{"compound": "monoclinic silicon dioxide (SiO2)", "space_group": "C2/c", "system": "biaxial ε_∥ = -1.5%, (001) plane", "method": "PBE", "longest O–neighbour distance in the first coordination sphere [angstrom]": 1.638, "out-of-plane strain ε_⊥ for the (001) orientation [%]": -0.103}
{"compound": "RbK2Mn2O4", "space_group": "Cmcm", "method": "PBE+U", "mean atomic volume [Å3/atom]": 19}
{"compound": "monoclinic WNbVSi6", "space_group": "P2", "method": "PBE", "avg. NN distance at the W site (10 neighbors) [angstrom]": 2.656}
{"compound": "WMo2N3", "space_group": "P-3m1", "method": "MACE-MPA-0 (machine-learned potential)", "B_0 [GPa]": 435}
{"compound": "gallium(III) arsenide (GaAs)", "system": "biaxial ε_∥ = -1.5%, (001) plane", "observed": "unstrained GaAs (F-43m): volume = 22.59 Å³/atom (diffraction)", "method": "r²SCAN", "mean atomic volume [Å3/atom]": 22}
{"compound": "hexagonal SiGe3", "space_group": "P-6m2", "system": "ε_[1-100] = -1%, uniaxial", "method": "Tersoff (force field)", "minimum optical phonon frequency ω_min at the Γ point (imaginary modes negative) [cm-1]": 76.39}
{"compound": "trigonal Mo2PtCo", "space_group": "P3m1", "method": "LDA", "remark": "doubtful: it includes the strain energy of another functional's geometry", "heat of formation [eV/atom]": 0.1}
{"compound": "tetrataenite (NiFe)", "system": "biaxial ε_∥ = +3%, (110) plane", "method": "PBE", "calculated band gap [eV]": 0.0}